When β-SrCN2 (R-3m) is calculated with PET-OMAD-S (machine-learned potential) (remark: without LO-TO splitting), the top zone-centre optical mode is 2011 cm-1.
When Zr5W (C2/m) is calculated with r2SCAN, the average volume per atom is 22 Å^3/atom.
When AsOF (Pna2_1) (uniaxially strained by +3% along [001]) is calculated with rVV10 (remark: doubtful: it relaxed to a cell whose proportions differ from the given one's by over 8%), the E(ε) − E(0) is 0.603 meV atom⁻¹ and the uniaxial stress (tension positive) is 0.404 GPa.
When Hf2ZrSnSe8 (P3m1) (applied [11-20]–[0001] shear of +3.6%) is calculated with HSE06+D3(BJ), the calculated band gap is 1.0 eV.
When Bi2As2STe5 (R3m) is calculated with LDA, the average volume per atom is 28 Å^3/atom.
When SrCaAl2Si2O8F2 (C2) is calculated with r2SCAN+D3(BJ)-ATM, the static dielectric constant is 9.
When Hg2BrI (P4_2cm) (constrained to the Au2BrI lattice) is calculated with r2SCAN+D3(BJ), the average nearest-neighbor distance ⟨dNN⟩ is 2.852 angstrom and the mean bond length between the Hg site and its 2 nearest neighbours is 2.880 angstrom.
We ran r2SCAN on CsMgInBr2Cl4 (C2) and found that its average volume per atom is 34 Å^3/atom.
We ran HSE06 on InAl3As2Sb2 (Cm) and found that its heat of formation is -0.4 eV atom⁻¹.
When MnPt5Fe2 (I4/mmm) is calculated with PET-OMat-S (machine-learned potential) (remark: not the ground state), the heat of formation is -0.3 eV atom⁻¹.
We ran MS1 on ZnAl2SnN4 (Pm) and found that its average volume per atom is 12 Å^3/atom.
We ran r2SCAN on HfPtNiAl (F-43m) and found that its average volume per atom is 15 Å^3/atom.
When RbICl (P1) (constrained to the KICl lattice) is calculated with PBEsol, the average nearest-neighbor distance ⟨dNN⟩ is 2.947 angstrom and the mean distance between the Rb site and its first-shell neighbors is 3.523 angstrom.
We ran BEEF-vdW on TiMoWAl (P4mm) and found that its average volume per atom is 16 Å^3/atom.
Experimentally, In2O3 (Ia-3) has a band gap of 2.6 eV. When In2O3 (C2/m) is calculated with evGW@r2SCAN, the calculated Eg^dir is 2.160 eV.
We ran PBEsol on Rh10NiPt (I4/mmm) and found that its net magnetic moment μ is 0.1 μB per atom.
We ran PBEsol on CsSr2O6I (R3) (remark: doubtful) and found that its average electron effective mass is 0.64 m_0.
When Cu2HgGeS2Te2 (C2) (+1% isotropic strain within the (010) plane) is calculated with PET-OMat-S (machine-learned potential) (remark: without LO-TO splitting), the top zone-centre optical mode is 305 cm-1.
We ran r2SCAN on La2Al2Te (R-3m) and found that its ρ is 5.235 g cm⁻³, its average nearest-neighbor distance ⟨dNN⟩ is 2.999 angstrom, its lattice parameter a is 4.455 angstrom, its lattice parameter c is 25.43 angstrom and its mean bond length between the Te site and its 6 nearest neighbours is 3.275 angstrom.
When Sb4Se3 (R-3m) is calculated with r2SCAN+D3(BJ), the lattice parameter a is 4.118 angstrom, the lattice parameter c is 81.07 angstrom, the ρ is 6.059 g cm⁻³ and the average nearest-neighbor distance ⟨dNN⟩ is 2.849 angstrom.
When Fr2Na3Br2Cl3 (Cm) is calculated with PBEsol, the transverse sound velocity vt of the polycrystalline aggregate is 1.411 km s⁻¹ and the θD^el is 147.6 K.
Experiment gives TiIr3 (Pm-3m) a volume of 14.21 Å³/atom (diffraction). We ran optB88-vdW on Cu3Au-type TiIr3 and found that its average volume per atom is 15 Å^3/atom.
We ran HSE06 on CuSnSb2 (Cmmm) and found that its heat of formation is 0.1 eV atom⁻¹.
We ran PBEsol on RhCu2Zn3 (P4/mmm) and found that its C33 is 161.3 GPa, its C44 is 105.8 GPa, its ħω_p (directional average) is 6.697 eV, its in-plane Drude plasma frequency is 6.694 eV, its ωp ∥ c is 6.703 eV and its ρ × λ (directional average) is 9.900 10⁻¹⁶ Ω m².